Calculated properties

formula & symmetry & method & predicted energy of the 5d–4f luminescence of Ce³⁺ [eV] \\
\hline
Na5Y4Si4O16F & #82 & an estimate of Ce³⁺'s light (PBEsol ΔSCF and a learned potential's force constants, scaled to measurement) & 3.23 \\
Ba2(C3O3N3)(OCN) & #2 & an estimate of Ce³⁺'s light (PBEsol ΔSCF and a learned potential's force constants, scaled to measurement) & 3.59 \\
Sr3La4O9 & #9 & an estimate of Ce³⁺'s light (r²SCAN+U ΔSCF and a learned potential's force constants, scaled to measurement) & 2.17 \\
dolomite-type SrSn(BO3)2 & #148 & an estimate of Ce³⁺'s light (r²SCAN+U ΔSCF and a learned potential's force constants, scaled to measurement) & 3.81 \\
NaCaAl(PO4)(OH)F2 & #11 & an estimate of Ce³⁺'s light (r²SCAN+U ΔSCF and a learned potential's force constants, scaled to measurement) & 3.78 \\
GdScGe2O7 & C2 & an estimate of Ce³⁺'s light (r²SCAN+U ΔSCF and a learned potential's force constants, scaled to measurement) & 3.33 \\
Sr3Ta2O8 & #15 & an estimate of Ce³⁺'s light (r²SCAN+U ΔSCF and a learned potential's force constants, scaled to measurement) & 2.64 \\
Ca2(O2)F2 & C2/m & an estimate of Ce³⁺'s light (PBEsol ΔSCF and a learned potential's force constants, scaled to measurement) & 2.55 \\
Gd3AlO6 & #36 & an estimate of Ce³⁺'s light (r²SCAN+U ΔSCF and a learned potential's force constants, scaled to measurement) & 2.52 \\
Ba4Mg(CN2)4F2 & P21/c & an estimate of Ce³⁺'s light (PBEsol ΔSCF and a learned potential's force constants, scaled to measurement) & 3.46 \\
Ba3SrSb2O9 & #176 & an estimate of Ce³⁺'s light (r²SCAN+U ΔSCF and a learned potential's force constants, scaled to measurement) & 2.89 \\
LiGdO2 & #62 & an estimate of Ce³⁺'s light (r²SCAN+U ΔSCF and a learned potential's force constants, scaled to measurement) & 2.42 \\
Ca2HfO4 & Pbam & an estimate of Ce³⁺'s light (PBEsol ΔSCF and a learned potential's force constants, scaled to measurement) & 2.53 \\
Ba2LaSbO6 & #148 & an estimate of Ce³⁺'s light (r²SCAN+U ΔSCF and a learned potential's force constants, scaled to measurement) & 3.05 \\
YAP (YAlO3) & - & an estimate of Ce³⁺'s light (PBEsol ΔSCF and a learned potential's force constants, scaled to measurement) & 3.94 \\
La2SF4 & R-3m & an estimate of Ce³⁺'s light (PBEsol ΔSCF and a learned potential's force constants, scaled to measurement) & 4.25 \\